Calculated properties

Crystal & Symmetry & Case & Method & Remark & Result & measured \\
\hline
Cu4Hg2SiGeS8 & Pm & - & HISS & - & harmonic mean of the directional hole effective masses 0.571 m₀; mixing energy relative to Cu$_2$HgSiS$_4$ and Cu$_2$HgGeS$_4$ in the Pmn21 structure 0.640 meV/atom & - \\
Al$_3$BP$_3$Sb & Amm2 & - & DFT (r2SCAN) & - & enthalpy of formation -0.40 eV per atom & - \\
Nb$_5$Mo & P4/mmm & - & r²SCAN-L & - & volume 17.7 Å^3/atom & - \\
Th$_2$N$_2$Se & P$\bar{3}$m1 & uniaxially strained by -1% along [1$\bar{1}$00] & DFT (r2SCAN) & - & average lateral strain 0.322 % & - \\
ordered CaAl$_2$Se$_{0.5}$S$_{3.5}$ & Pm & - & DFT-PBEsol & - & volume 21.6 Å^3/atom & - \\
ZrWSn$_2$Se$_4$S$_4$ & P$\bar{1}$ & - & BEEF-vdW & - & volume 26.0 Å^3/atom & - \\
RbYTe$_2$ & R$\bar{3}$m & - & DD-PBE0 & - & calculated E$_g$^dir 3.068 eV & - \\
CdSn$_2$I$_6$ & C2/m & - & rVV10 & - & enthalpy of formation -0.89 eV per atom & - \\
Pb$_3$HgS$_2$Te$_2$ & P3m1 & lattice parameters set to Cd$_3$HgS$_2$Te$_2$ values & PET-OMat-S (machine-learned potential) & without LO-TO splitting & ω$_{max}$(Γ) 241 cm^-1 & - \\
Al$_7$PAs$_4$Sb$_2$ & R3m & - & DFT-PBEsol & - & volume 24.2 Å^3/atom & - \\
Pb$_2$MgSnTe$_4$ & P4mm & lattice parameters set to Pb$_2$CdSnTe$_4$ values & hybrid DFT (HSE06) & - & calculated E$_g$^dir 0.653 eV & - \\
ordered GaP$_{0.2}$As$_{0.2}$Sb$_{0.6}$ & R3m & uniaxially strained by +0.5% along [11$\bar{2}$0] & DFT (r2SCAN) & - & lowest zone-center optical phonon frequency (negative if imaginary) 37.43 cm^-1 & - \\
RuO2 & P42/mnm & +0.5% uniaxial strain along [100] & hybrid DFT (HSE06) & - & density of states within about 0.2 eV of the Fermi energy 0.183 states/eV per atom; strain energy per atom 0.110 meV/atom; uniaxial normal stress (compression negative) 0.700 GPa & - \\
TiNbCN & P4/mmm & - & DFT-PBEsol & - & volume 10.2 Å^3/atom & - \\
tungsten monohydride & P6$_3$/mmc & - & hybrid DFT (HSE06) & - & density of states within about 0.2 eV of the Fermi energy 0.254 states/eV per atom; average v$_F$ 4.757 10⁵ m/s & - \\
MgCuPtAl & F$\bar{4}$3m & - & hybrid DFT (HSE06) & - & density of states within about 0.2 eV of the Fermi energy 0.242 states/eV per atom; average v$_F$ 12.76 10⁵ m/s & - \\
ZnSiGeO$_5$ & C2/c & - & DFT (r2SCAN) & doubtful & harmonic mean of the directional hole effective masses 2.514 m₀ & - \\
CoNi3Mn4 & Im-3m & - & DFT (r2SCAN) & - & density of states within about 0.4 eV of the Fermi energy 0.258 states/eV per atom; electron spin polarization in an energy window around E$_F$ 19.41 %; ω$_{max}$(Γ) of the simulation cell 297.2 cm^-1; maximum local spin moment 3.696 μ_B; mixing energy relative to NiMn and CoMn in the Pm$\bar{3}$m structure -43.87 meV/atom & - \\
chalcopyrite Ga2AsP & I-42d & - & hybrid DFT (HSE06) & - & calculated electronic band gap 1.99 eV & Ga2AsP (alloy, F-43m): band gap = 2.0 eV (300 K) \\
Cs2AgTlCl5F & I4mm & - & DFT-PBEsol & doubtful: the cell and its end members may not have kept one structure & mixing energy relative to Cs$_2$AgTlF$_6$ and Cs$_2$AgTlCl$_6$ in the Fm$\bar{3}$m structure 13.98 meV/atom & - \\
MoSi2-type Au$_2$Al & - & (001) plane strained biaxially by +1%, remaining dimensions unchanged & PBEsol+SOC & - & lowest zone-center optical phonon frequency (negative if imaginary) 88.17 cm^-1 & - \\
ordered Cd$_{0.75}$Hg$_{0.25}$S$_{0.25}$Te$_{0.75}$ & Pm & P = 6 GPa & r²SCANh & - & calculated E$_g$^dir 1.249 eV & - \\
Y$_3$RuAu$_2$ & P4/mmm & - & DFT-PBEsol & - & volume 21.2 Å^3/atom & - \\
Hf$_3$C$_2$N & P$\bar{3}$m1 & [0001]–[1$\bar{1}$00] shear strain: +1.8% & r²SCAN+SOC & - & density of states within about 0.2 eV of the Fermi energy 0.148 states/eV per atom; strain energy per atom 2.431 meV/atom; τ 3.623 GPa & - \\
zinc blende ZnTe & - & -0.5% biaxial strain parallel to (001) & DFT (r2SCAN) & - & strain energy per atom 0.309 meV/atom; avg. in-plane stress (+ = tension) -0.349 GPa & - \\
Ca2LaTaO6 & P21/c & - & DD-PBE0+SOC & - & calculated electronic band gap 6.13 eV & - \\
SiGe$_5$ & Imm2 & - & DFT-PBEsol & - & calculated E$_g$^dir 0.458 eV & - \\
Ag3Sb & Pmmn & - & DFT (LDA) & - & volume 18.3 Å^3/atom & volume = 19.03 Å³/atom (diffraction) \\
Rb$_2$Na$_4$Ag$_2$SO$_3$ & Pm & - & DFT (LDA) & - & enthalpy of formation -1.17 eV per atom & - \\
ordered Cd$_{0.75}$Zn$_{0.25}$Te & Pmm2 & - & TASK & - & electron band mass 0.13 m₀ & - \\
FeCo$_2$Ga & Fm$\bar{3}$m & - & r²SCAN+SOC & - & density of states within about 0.2 eV of the Fermi energy 0.408 states/eV per atom; maximum local spin moment 2.926 μ_B; largest absolute orbital contribution to an atom's magnetic moment 0.041 μ_B & - \\
Bi$_2$Ge$_2$O$_7$ & C2/m & lattice parameters set to Bi$_2$Si$_2$O$_7$ values & B3PW91 & - & calculated electronic band gap 3.50 eV & - \\